DFT results

orthorhombic Mg4Hf2Zr2Cu3AgIn4 (Cmm2, orthorhombic)
functional: PBEsol
volume: 18.8 Å³ per atom

Pt6Pd5Ga (Immm)
functional: PBEsol
volume: 14.7 Å³ per atom

orthorhombic Pd-Ag-Sn compound Pd3Ag2Sn (Cmmm, orthorhombic)
functional: r2SCAN+SOC
volume: 16.5 Å³ per atom

orthorhombic Mn5FeGeGa (Amm2, orthorhombic)
functional: SevenNet-0 (machine-learned potential)
volume: 11.9 Å³ per atom

tetragonal VO2 (vanadium dioxide) (I4/m, tetragonal)
functional: r²SCAN
volume: 11.9 Å³ per atom
experiment: VO2 (P21/c): volume 9.79 Å³/atom (diffraction)

rhombohedral HgGe2S2 (R-3m, rhombohedral)
functional: PBEsol
volume: 22.9 Å³ per atom

orthorhombic Ta-Mo-W compound TaMo5W3 (Imm2, orthorhombic)
functional: EAM (force field)
volume: 16.0 Å³ per atom

monoclinic barium palladium oxide BaPdO3 (C2/m, monoclinic)
functional: MACE-MPA-0+D3(BJ) (machine-learned potential)
volume: 15.1 Å³ per atom